First-principles data

* YAl3Hf2N4 (space group Cm): r²SCAN+D3(BJ) atomic volume 12.8 Å3/atom
* Lu2TiCo3 (space group P2/m): GGA-PBEsol average DOS within approximately ±0.4 eV of the Fermi level 0.715 states/eV per atom, spin polarization around the Fermi energy 2.54 %, largest atomic spin magnetic moment 0.504 Bohr magnetons
* ScMnFe4 (space group F-43m): GGA-PBEsol atomic volume 12.5 Å3/atom
* N (space group P-1), at p = 2 GPa: rVV10 (remark: doubtful: the cell isn't fully relaxed) atomic volume 15.5 Å3/atom
* TaVWSi6 (space group Fmm2): PET-MAD-S 1.6 (machine-learned potential) VRH shear modulus G 149.1 GPa, isotropic Young's modulus in the Voigt–Reuss–Hill (VRH) scheme 348.9 GPa, Poisson's ratio (Voigt–Reuss–Hill average) 0.170, speed of sound (longitudinal, polycrystalline) 6.824 km s⁻¹, shear sound speed (polycrystalline) 4.302 km s⁻¹, Θ_D (elastic) 593.7 K
* Li2PbGeTe3Se (space group Cm): HSE theoretical VBM–CBM gap 1.59 eV
* cinnabar-type CdTe (space group P3121), +0.5% uniaxial strain along [1-100]: r²SCAN (remark: without LO-TO splitting) ω_max(Γ) 160 cm-1 [experimental value: unstrained CdTe (F-43m): highest zone-centre phonon = 141 cm⁻¹ (Raman scattering)]
* Heusler NbRu2Ga (space group Fm-3m): r²SCAN atomic volume 14.6 Å3/atom
* Ba2Ir2CoRhB4 (space group C222): PET-OMat-S (machine-learned potential) atomic volume 17.4 Å3/atom
* NbMoN (space group P4/nmm), -1% biaxial strain parallel to (001): r²SCAN lattice parameter along the a axis 3.060 Å, lattice parameter c 7.848 Å, crystallographic density D_x 9.168 g cm⁻³, avg. NN distance r_NN 2.169 Å, minimum distance from N to its nearest neighbors 2.162 Å, maximum first-shell N–neighbour separation r_max 2.290 Å [experimental value: unstrained NbMoN (P4/nmm): a = 3.095, c = 7.799 Å]
* PbH2CdO2Cl2 (space group P3m1): WC electron effective mass 0.31 m_e
* Nb4Pt (space group R-3m): r²SCAN+SOC atomic volume 17.3 Å3/atom
* Sc4ZrN4 (space group I4/m): GGA-PBEsol average DOS within approximately ±0.2 eV of the Fermi level 0.312 states/eV per atom, VRH shear modulus G 127.2 GPa, isotropic Young's modulus in the Voigt–Reuss–Hill (VRH) scheme 308.4 GPa, single-crystal elastic constant C11 351.7 GPa, single-crystal elastic constant C12 77.50 GPa, single-crystal elastic constant C13 99.45 GPa
* InB3P4 (space group Cm): GGA-PBEsol average DOS within approximately ±0.2 eV of the Fermi level 0.101 states/eV per atom
* Sc2Cu3Zn (space group P-3m1): HSE atomic volume 15.9 Å3/atom
* NiPt2B3 (space group C2/m): r²SCAN+rVV10 average DOS within approximately ±0.4 eV of the Fermi level 0.244 states/eV per atom, enthalpy of mixing ΔH_mix from the R-3m end members PtB and NiB -7.621 meV atom⁻¹
* ScSeCl (space group Pmmn): LDA bulk modulus 35 GPa
* Pt2PdGa (space group Fmmm): GGA-PBEsol atomic volume 14.6 Å3/atom
* ordered Cd0.25Hg0.5Zn0.25Te (space group P-4m2): B1WC theoretical direct band gap 0.674 eV
* PtPd2Ga (space group Fmmm): PET-MAD-S 1.6 (machine-learned potential) VRH shear modulus G 50.05 GPa, isotropic Young's modulus in the Voigt–Reuss–Hill (VRH) scheme 136.5 GPa, maximum phonon frequency at Γ (simulation cell) 232.7 cm-1, Poisson's ratio (Voigt–Reuss–Hill average) 0.364, speed of sound (longitudinal, polycrystalline) 4.191 km s⁻¹, shear sound speed (polycrystalline) 1.937 km s⁻¹
* VS2 (space group R-3m), -1.6% biaxial strain parallel to (0001): PBEsol+DMFT maximum dynamically screened moment of a d shell in the paramagnetic state 0.338 Bohr magnetons, largest instantaneous d-shell moment m_inst 1.812 Bohr magnetons, mass enhancement factor 1.339
* ScBiSe2Cl2 (space group Cm): DD-r²SCANH+SOC theoretical VBM–CBM gap 2.74 eV
* Li2Al2Se3Te (space group C2): WC electron effective mass 0.25 m_e
* In3P2 (space group R-3m): r²SCAN (remark: without LO-TO splitting) ω_max(Γ) 237 cm-1